SnGe3Si8 [P3m1], neutral Li interstitial, 36-atom cell; r2SCAN meta-GGA (remark: doubtful); total spin magnetic moment of the cell: 0.371 μB; largest atomic spin magnetic moment: 0.009 μB
Ge5 Si1 [Cm, no. 8]; GGA-PBE; a: 6.995 Å; b: 12.12 Å; unit-cell parameter c: 4.042 Å
N1 W1(10-10) surface [P6_3mc, no. 186], 5.0 Å film; GGA-PBEsol; electron work function: 5.01 eV [experimental value: N1 W1 (phase not stated): work function 5 eV]
ordered Mo0.5W0.5Se2 [P-6m2, no. 187]; vdW-DF; calculated largest spacing between adjacent energy levels near the Fermi level: 0.859 eV; calculated HOMO-LUMO gap: 0.859 eV [experimental value: Mo0.5W0.5Se2 (monolayer, P63/mmc): optical gap 1.65 eV (monolayer, 12 K, photoluminescence)]
Sb2 Te3 [R-3m, no. 166], sheet, 3 layers; PBE+D3(BJ); E_vac − E_CBM: 4.27 eV
B1 ZnO; optB88-vdW; B0: 205 GPa [experimental value: bulk modulus 202.5 GPa (powder, 300 K, high-pressure X-ray diffraction)]
Pt1 Se8 Sn3 [P-3m1, no. 164], point defect As_{Se} (site 3 of 4), 4.17% As; r2SCAN meta-GGA; calculated HOMO-LUMO gap: 0.000 eV
As4 Si3 [P31c, no. 159], point defect Ga_{Si} (site 2 of 2), 1 in 12; GGA-PBEsol; a: 10.14 Å; unit-cell parameter c: 7.158 Å; mean dopant-site bond length (CN = 4): 2.466 Å; relative change in mean atomic volume: 0.388 %